Calculated properties

GeAs2Te4 (space group R-3m, No. 166), ε_[1-100] = -3.6%, uniaxial by r2SCAN+rVV10 (remark: without LO-TO splitting) → highest phonon wavenumber at q = 0 (without LO–TO splitting) 205 cm⁻¹
CdSr2Sb2 (space group Cmc21, No. 36) by LDA → computed energy band gap 0.6 eV
AlAsO4 (space group I41/amd, No. 141) by r²SCAN → formation energy per atom -2.0 eV atom⁻¹; vs experiment: AlAsO4 (P3121): formation enthalpy -1431.1 kJ/mol, or -2.4721 eV/atom (298.15 K)
In2ScYN4 (space group P2/m, No. 10) by GGA-PBEsol → elastic-constant Debye temperature TD 534.1 K
PtCaSiGe2 (space group I4mm, No. 107), +2.4% biaxial (110) strain at constant perpendicular cell length by PET-OMat-S (machine-learned potential) (remark: without LO-TO splitting) → highest phonon wavenumber at q = 0 (without LO–TO splitting) 342 cm⁻¹
MgSiF6 (space group R-3, No. 148) by HSE → softest optical mode frequency at q = 0 (negative if unstable) 64.86 cm⁻¹
Co2RbP2 (space group I4/mmm, No. 139) by vdW-DF3-opt1 → electronic density of states near the Fermi level (within about 0.2 eV) 0.457 states/eV per atom
B7N5P2 (space group I-4m2) by GGA-PBEsol → mean atomic volume 7 Å^3/atom
Ta4AlW5 (space group P4/mmm), +1% biaxial strain in the (001) plane by EAM (force field) (remark: without LO-TO splitting) → highest phonon wavenumber at q = 0 (without LO–TO splitting) 260 cm⁻¹
MgTe (space group R-3m, No. 166), ε_[11-20] = +2%, uniaxial by rVV10 → mean atomic volume 34 Å^3/atom; vs experiment: unstrained MgTe (P63mc): volume 33.00 Å³/atom (diffraction)
Ga2CuS3Br (space group Cm, No. 8) by GGA-PBEsol → bulk elastic modulus 46 GPa
Cd5PbS6 (space group R3, No. 146) by SevenNet-0 (machine-learned potential) → mean atomic volume 28 Å^3/atom
NbHfC (space group Pmn21, No. 31) by BEEF-vdW → computed energy band gap 0.0 eV
InCuAg2 (space group Pmm2, No. 25) by r²SCAN (remark: doubtful: it relaxed to a cell whose proportions differ from the given one's by over 8%) → mean atomic volume 17 Å^3/atom
MgB2GeN4 (space group I-42m, No. 121), P = 4 GPa by r²SCAN → mean atomic volume 8 Å^3/atom
SnZnLi2S2Se2 (space group C2, No. 5) by LDA → reciprocal of the direction-averaged inverse hole effective mass 0.520 m_0
FePt2Ni (space group P4/mmm), -0.5% biaxial strain in the (001) plane by HSE03 → computed energy band gap 0.0 eV
HfV3N4 (space group I4/mmm) by HSE → electronic density of states near the Fermi level (within about 0.2 eV) 0.576 states/eV per atom
Al4N3P (space group Cm, No. 8) by r²SCAN (remark: without LO-TO splitting) → highest phonon wavenumber at q = 0 (without LO–TO splitting) 664 cm⁻¹
TiAs (space group P-6m2, No. 187), (0001) plane strained biaxially by -1% by LDA+SOC → total magnetic moment per atom 0.3 Bohr magnetons per atom
Ti3La4O12 (space group R-3, No. 148), (11-20) plane strained biaxially by -1.2% by r²SCAN → static dielectric constant ε0 51
HfBaAs2O8 (space group C2/m, No. 12) by vdW-DF2 → mean atomic volume 17 Å^3/atom
Ba3GeS2O3 (space group R3m, No. 160) by r2SCAN+D3(BJ) → average high-frequency dielectric constant 3.886, isotropically averaged refractive index n(λ → ∞) 1.971, signed birefringence (nε − nω) 0.141
LaY2Si6 (space group P6/mmm, No. 191) by HSE (remark: doubtful) → electronic density of states near the Fermi level (within about 0.2 eV) 0.438 states/eV per atom